DFT-r2SCAN gives MgCd3SeTe3 (P3m1) (-1.2% biaxial strain in the (0001) plane) an average volume per atom of 32.8 Å3/atom.
EAM (force field) gives Co4Ni3Cu (#10) (uniaxial strain ∥ [010]: +2%) a strain energy E_s of 2.457 meV atom⁻¹ and a uniaxial stress (+ tensile, − compressive) of 3.368 GPa.
EAM (force field) gives FeCo3Pd (P-1) (P-1 order with 62% unlike pairs) a transverse sound velocity v_t of the polycrystalline aggregate of 2.224 km s⁻¹ and a Debye temperature Θ_D from the average sound velocity of 325.3 K.
DFT-HSE06 predicts that Ga2BPAs2 (Imm2) (+1% biaxial strain in the (001) plane) has a unit-cell parameter a of 3.725 angstrom, a lattice parameter b of 11.35 angstrom, a unit cell dimension c of 5.327 angstrom, a density of 4.881 g/cm^3, a mean distance to the closest neighbouring atom of 2.190 angstrom and a minimum first-shell distance around B of 2.088 angstrom.
DFT-PBEsol predicts that Cs2AuBi (Cmcm) (+3% biaxial strain in the (100) plane) has an average electron effective mass of 0.21 m_e.
OFR2 gives Cd2Al (Immm) a D(E) averaged from about 0.2 eV below to about 0.2 eV above E_F of 0.335 states/eV per atom and an average v_F of 12.41 10⁵ m/s.
HSE06+D3(BJ) gives C5Cl2BrI2N (#14) an E_form of 0.06 eV per atom.
DFT-PBEsol gives Mo2Co5Rh (Amm2) (+3% biaxial strain in the (010) plane, other dimensions held) a mean distance to the closest neighbouring atom of 2.532 angstrom, a minimum first-shell distance around Mo of 2.515 angstrom and a longest Mo bond length in the first coordination shell of 2.711 angstrom.
DFT-HSE06 gives Rb2Cd2AsBi (#99) a theoretical band-gap energy of 0.34 eV.
DFT-PBEsol gives Hf2Ni6B (#225) a D(E) averaged from about 0.2 eV below to about 0.2 eV above E_F of 0.716 states/eV per atom.
HSE06+D3 gives montroydite (mercuric oxide) (#62) ((010) plane strained biaxially by -1.6%) an average volume per atom of 17.0 Å3/atom. In experiments on unstrained HgO (Pnma), the volume is 16.07 Å³/atom (diffraction).
PET-OMat-S (machine-learned potential) predicts that Si2CP4 (Aea2) (remark: without LO-TO splitting) has a top zone-centre optical mode of 1286 cm^-1.